Simulation summary

compound & symmetry & system & theory & volume [Å³/atom] & experiment \\
\hline
GaAlAsSb & No. 156 & - & DFT-PBEsol & 25.6 & - \\
Au$_{3}$Sn & No. 225 & - & PET-OMAD-S (machine-learned potential) & 18.6 & - \\
Fe12Pt3Pd & I4/mmm & +2% uniaxial strain along [001] & DFT-PBEsol & 12.4 & - \\
hcp iridium & No. 194 & -3% equibiaxial strain in (11$\bar{2}$0) & DFT-PBE & 14.1 & unstrained Ir (Fm-3m): volume 14.15 Å³/atom (diffraction) \\
ZrV$_{2}$SSe$_{5}$ & No. 156 & - & PBE+D3(BJ) & 20.2 & - \\
C54 TiSi2 & Fddd & - & SevenNet-l3i5 (machine-learned potential) & 14.2 & volume 14.14 Å³/atom (diffraction) \\
V3Mn & Cmmm & - & PET-OMat-S (machine-learned potential) & 12.7 & - \\
RbSr$_{3}$AsSe$_{2}$ & No. 123 & -2% equibiaxial strain in (001) & DFT-PBEsol & 34.5 & - \\